Computed values

At the DFT-PBEsol level, a substitutional O impurity at the N site (next to 2 Ge and 2 Si) in SnGe$_2$Si$_3$N$_8$ in Imm2, orthorhombic (on 1 of 16 sublattice sites) shows a computed widest gap near the Fermi level of 2.157 eV and a computed gap between filled and empty levels of 0.000 eV. According to HSE06+D3(BJ), a neutral Sn interstitial in CaSn2S5 in Pmmn (32-atom cell) has a computed widest gap near the Fermi level of 0.497 eV and a computed gap between filled and empty levels of 0.497 eV. According to DSH, SnPtS$_3$Se in C2/m, monoclinic has a computed widest gap near the Fermi level of 1.822 eV and a computed gap between filled and empty levels of 1.822 eV. According to DFT (LDA), a neutral N vacancy (next to 2 B) in Al$_2$B$_4$N$_3$P$_3$ in C222, orthorhombic (supercell of 48 atoms) has a computed widest gap near the Fermi level of 0.652 eV and a computed gap between filled and empty levels of 0.000 eV. At the DFT-HSE06 level, the neutral O interstitial in Al$_8$NP$_7$ in P$\bar{4}$m2, tetragonal (supercell of 64 atoms) shows a computed widest gap near the Fermi level of 1.714 eV and a computed gap between filled and empty levels of 1.714 eV. According to HISS, K$_3$TaSeTe$_3$ in R3m, rhombohedral has a computed widest gap near the Fermi level of 2.299 eV and a computed gap between filled and empty levels of 2.299 eV. According to rVV10, a neutral I vacancy in H$_4$NI phase III (supercell of 48 atoms) has a computed widest gap near the Fermi level of 2.488 eV and a computed gap between filled and empty levels of 0.000 eV. According to r2SCAN+D3(BJ), La2Sn2O7 in Fd-3m has a computed widest gap near the Fermi level of 3.588 eV and a computed gap between filled and empty levels of 3.588 eV. In experiments on La2Sn2O7 (Fd-3m), the band gap is 4.5 eV (pyrochlore). According to B3LYP, a neutral O vacancy (site 1 of 3) in BaRuCoO$_5$ in C2/c, monoclinic (supercell of 32 atoms) (remark: doubtful) has a computed widest gap near the Fermi level of 1.464 eV, a computed gap between filled and empty levels of 1.464 eV, a net spin moment of the cell of 4 μB and a largest spin moment on one atom of 2.865 μB. According to DFT-HSE06, the neutral H interstitial in Ga$_2$AlN$_3$ in P$\bar{4}$m2, tetragonal (supercell of 48 atoms) has a computed widest gap near the Fermi level of 3.401 eV and a computed gap between filled and empty levels of 0.000 eV. In the lab, Ga2AlN3 (alloy, P63mc) shows a band gap of 4.09 eV (film, photoluminescence peak). At the DFT-r2SCAN level, a substitutional N impurity at the O site (6-fold site) in Ca$_4$O$_3$F$_2$ in C2/m, monoclinic (on 1 of 9 sublattice sites) (remark: doubtful) shows a computed widest gap near the Fermi level of 2.345 eV. At the optB88-vdW level, a substitutional Pt impurity at the Si site in SiO$_2$ in P6$_3$22, hexagonal (on 1 of 12 sublattice sites) shows a computed widest gap near the Fermi level of 3.079 eV and a computed gap between filled and empty levels of 0.883 eV. In experiments on undoped SiO2 (amorphous, fused silica), the band gap is 9.0 eV (298 K).